Crystal, Space group, Case, Method, Remark, Result, experiment
perovskite CaTiO3 with 1 Sc_Ti and 1 Ta_Ti substitutions in 8 formula units, -, "lowest in energy of the arrangements tried, cell shape and volume relaxed, space group P1", HSE06 on r²SCAN+rVV10 geometries, not checked against measurements, calculated E_g 3.97 eV, -
polar orthorhombic HfO2 (space group 29) with cation-site Sr at 3.12% and compensating O vacancies on 1.56% of the O sublattice, -, "(001) epitaxial film, -1% biaxial strain, alloy modeled by one Hf31SrO63 SQS", r2SCAN, not checked against measurements, calculated E_g (counting any defect levels) 4.26 eV, -
Ce-doped monoclinic ZrO2 (P21/c) with 6.25% of cation sites substituted, -, "epitaxial constraint: polar phase (111), biaxial strain +3%, orientation of lowest energy for this phase, 1 SQS, Zr30Ce2O64", HSE06 on r²SCAN+rVV10 geometries, not checked against measurements, calculated E_g (counting any defect levels) 4.19 eV, -
NaCl-type MgO, -, "epitaxial (001) film fully strained on TiN, I4/mmm phase", HSE06 on r²SCAN+rVV10 geometries, not checked against measurements; functionals give different space groups, calculated E_g 6.51 eV, -
the 180° domain wall on (100) in tetragonal PbTiO3, -, held at its room-temperature lattice, HSE06 on r²SCAN+rVV10 geometries, not checked against measurements, "calculated E_g (of a single domain, on the supercell's k-mesh) 2.91 eV; calculated E_g (with the walls, on the supercell's k-mesh) 2.97 eV; VBM shift relative to a single domain -0.05 eV; CBM relative to the single-domain CBM 0.01 eV", -
polar orthorhombic Hf0.5Zr0.5O2 (space group 29) with cation-site Ga at 6.25% and compensating O vacancies on 1.56% of the O sublattice, -, "(001) epitaxial film, -1% biaxial strain, alloy modeled by one Hf15Zr15Ga2O63 SQS", LDA, not checked against measurements, calculated E_g (counting any defect levels) 3.65 eV, -
antipolar Pbca phase of Hf0.5Zr0.5O2 with Y substituted on 6.25% of the cation sites and 1.56% of the O sites vacant for charge compensation, -, "epitaxial constraint: polar phase (111), biaxial strain +2%, orientation of lowest energy for this phase, 1 SQS, Hf15Zr15Y2O63", HSE06 on r²SCAN+rVV10 geometries, not checked against measurements, calculated E_g (counting any defect levels) 5.16 eV, -
"monoclinic ZrO2, space group P21/c", -, "pinned to the (111) surface mesh of the polar phase at +2% biaxial strain, own lowest-energy film orientation", PBEsol, not checked against measurements, calculated E_g 3.83 eV, -
t-Hf0.5Zr0.5O2:Yb (P42/nmc) with 12.5% Yb on the cation sublattice and 3.12% charge-compensating V_O on the O sublattice, -, "zero stress, one Hf14Zr14Yb4O62 special quasirandom structure (SQS)", HSE06, "not checked against measurements; the tetragonal cell is distorted, and is tetragonal only on average; 4f levels left out", calculated E_g (counting any defect levels) 5.63 eV, -
layered hexagonal Al0.75Sc0.25N (layers constrained to be planar) doped with 6.25% Mg on the cation sublattice and charge-compensated by 2.08% vacancies on the N sublattice, -, "zero stress, one Al33Sc12Mg3N47 special quasirandom structure (SQS)", r2SCAN, the same calculation in HSE06 missed its lab check, calculated E_g (counting any defect levels) 0.93 eV, -
vertical heterostructure of one MoSe2 monolayer on one polar α-In2Se3-type Ga2Se3 monolayer, -, "30°-twisted 2×2-on-√3×√3 heterostructure, misfit strain in the polar layer, its tetrahedral side in contact, its dipole directed toward MoSe2", rev-vdW-DF2 with spin-orbit coupling, not checked against measurements, calculated E_g 1.01 eV, -
"monoclinic HfO2, space group P21/c", -, "pinned to the (011) surface mesh of the polar phase at -2% biaxial strain, own lowest-energy film orientation", HSE06 on r²SCAN+rVV10 geometries, not checked against measurements, calculated E_g 5.92 eV, -
Ruddlesden-Popper-type Sr2TiO4 with tin substituting for 1 of the titanium atoms in 4 formula units, -, P4/m structure at its equilibrium lattice parameters, DD-PBE0 on r²SCAN+rVV10 geometries, not checked against measurements, calculated E_g 3.94 eV, -
polar orthorhombic ZrO2 (space group 29) with cation-site Sc at 6.25% and compensating O vacancies on 1.56% of the O sublattice, -, "stress-free boundary conditions, one quasirandom Zr30Sc2O63 simulation cell, whole-cell polarization switching that swaps polar and spacer layers", HSE06 on r²SCAN+rVV10 geometries, -, calculated E_g (at the transition state) 5.34 eV, -
BaZrO3, I4/mcm, -, HSE06 on r²SCAN+rVV10 geometries, its symmetry isn't settled, calculated E_g 4.75 eV, "BaZrO3 (perovskite, Pm-3m): band gap 5.0 eV (powder, optical spectroscopy)"
w-AlN with 18.8% Zr and 6.25% compensating vacancies on the cation sublattice, -, "zero stress, one Al36Zr9N48 special quasirandom structure (SQS)", HSE06, this method missed its lab check, calculated E_g (counting any defect levels) 3.58 eV, -